B33 ZrNi (space group Cmcm, orthorhombic) / LDA / V/N 16 A^3/atom; vs experimental value: volume = 16.65 Å³/atom (diffraction)
UB<sub>4</sub> (space group P4/mbm, tetragonal) / r2SCAN0 / V/N 10 A^3/atom; vs experimental value: volume = 9.97 Å³/atom (diffraction)